GaAlAs2 in P3m1, Hg substituting for Al, under -0.8% of biaxial strain in the (0001) plane, 1 in 9 / PBEsol / lattice constant a 3.979 Å / lattice constant c 6.686 Å / mean distance from the doped site to its 4 nearest neighbours 2.582 Å / change in volume per atom 0.908 %
HfPtSe3Te in P3m1, P substituting for Se (site 2 of 3), under -1% of biaxial strain in the (0001) plane, 16.7% P / PBE+D3(BJ) / lattice constant a 3.753 Å / lattice constant c 11.35 Å / mean distance from the doped site to its 3 nearest neighbours 2.399 Å / change in volume per atom -1.350 %
TaTiRu2, slab cut parallel to the (110) plane, about 9 Å thick / PBE / lattice constant a 4.400 Å / lattice constant b 6.303 Å / mean distance to the nearest neighbour 2.632 Å / height between the outermost atoms 6.761 Å
MnFe2 in Fmmm / PBE / lattice constant a 2.796 Å / lattice constant b 3.985 Å / lattice constant c 12.06 Å / density 8.233 g/cm³ / mean distance to the nearest neighbour 2.434 Å / shortest distance between two atoms 2.434 Å
NaLi2H3 in P-3m1 / PBEsol / lattice constant a 3.035 Å / lattice constant c 7.446 Å
PbAlS2F in P4/mmm, O substituting for F, 25% O / PBEsol / lattice constant a 4.818 Å / lattice constant c 3.690 Å / mean distance from the doped site to its 2 nearest neighbours 1.782 Å / change in volume per atom -0.419 %
In2AsSb in P4mm / PBE / lattice constant a 5.758 Å / lattice constant c 13.07 Å
In2GaAl2P5 in Cm, S substituting for P (site 3 of 5), 1 in 15 / r2SCAN / lattice constant a 6.945 Å / lattice constant b 3.993 Å / lattice constant c 16.39 Å / mean distance from the doped site to its 4 nearest neighbours 2.493 Å / change in volume per atom 0.337 %
InGaNAs in P3m1 / PBE / lattice constant a 3.713 Å / lattice constant c 6.616 Å / density 5.749 g/cm³ / mean distance to the nearest neighbour 2.278 Å / shortest distance between two atoms 2.186 Å
CdSc2S4 in I-4 / PBE / lattice constant a 5.794 Å / lattice constant c 11.48 Å
dinickel germanide (Ni2Ge) in P63/mmc, In substituting for Ge, 1 in 12 / PBEsol / lattice constant a 4.000 Å / lattice constant c 5.025 Å / mean distance from the doped site to its 11 nearest neighbours 2.593 Å / change in volume per atom 1.499 %
germanium (Ge) / r2SCAN / lattice constant a 5.675 Å / density 5.279 g/cm³ / mean distance to the nearest neighbour 2.457 Å / mean distance from Ge to its 4 nearest neighbours 2.457 Å; vs experimental value: a = 5.658 Å (diamond, table headed low temperature), density 5.36 g/cm³ (diamond, 293 K)
titanium(IV) sulfide (TiS2), two-dimensional crystal / PBE / lattice constant a 3.412 Å / height between the outermost atoms 2.841 Å
InGa3Al2N6 in Cm, Mn substituting for Al (site 1 of 2), 25% Mn / r2SCAN / lattice constant a 11.94 Å / lattice constant b 3.241 Å / lattice constant c 7.580 Å / mean distance from the doped site to its 4 nearest neighbours 1.993 Å / change in volume per atom 1.067 %
Ni3Fe, slab cut parallel to the (111) plane, about 8 Å thick / PBEsol / lattice constant a 4.933 Å / mean distance to the nearest neighbour 2.414 Å / height between the outermost atoms 5.972 Å
Na2CaOF2 in P4/mmm / PBE / lattice constant a 4.709 Å / lattice constant c 4.595 Å
MgCd3O4 in P-43m, Y substituting for Cd, 16.7% Y / PBEsol / lattice constant a 4.966 Å / mean distance from the doped site to its 4 nearest neighbours 2.149 Å / change in volume per atom 1.769 %
HZO (HfZrO4) in P-4m2, Y substituting for Zr, 1 in 4 / PBEsol / lattice constant a 3.614 Å / lattice constant c 5.147 Å / mean distance from the doped site to its 4 nearest neighbours 2.265 Å / change in volume per atom 1.905 %
Cd2PCl in P3m1, Bi substituting for Cd (3-fold site), 16.7% Bi / PBE+D3(BJ) / lattice constant a 4.216 Å / lattice constant c 7.587 Å / mean distance from the doped site to its 3 nearest neighbours 2.637 Å / change in volume per atom 5.677 %
Cd3SSeTe in P3m1, Br substituting for S (site 2 of 2), 1 in 6 / r2SCAN / lattice constant a 4.430 Å / lattice constant c 21.54 Å / mean distance from the doped site to its 4 nearest neighbours 2.955 Å / change in volume per atom 2.627 %
ScInN2 in P3m1 / r2SCAN / lattice constant a 3.546 Å / lattice constant c 5.485 Å / density 5.221 g/cm³ / mean distance to the nearest neighbour 2.118 Å / shortest distance between two atoms 2.102 Å
MgZn5O6 in P3m1, F substituting for O (site 2 of 6), 1 in 18 / PBEsol / lattice constant a 3.258 Å / lattice constant c 15.70 Å / mean distance from the doped site to its 4 nearest neighbours 2.173 Å / change in volume per atom 1.726 %
LaAl2Ge2 in P-3m1, under -1.5% of biaxial strain in the (0001) plane / PBEsol / lattice constant a 4.210 Å / lattice constant c 7.044 Å; vs experimental value: unstrained LaAl2Ge2 (P-3m1): a = 4.297, c = 7.013 Å (powder, X-ray diffraction)
InAlN2 in P3m1 / PBEsol / lattice constant a 3.307 Å / lattice constant c 5.454 Å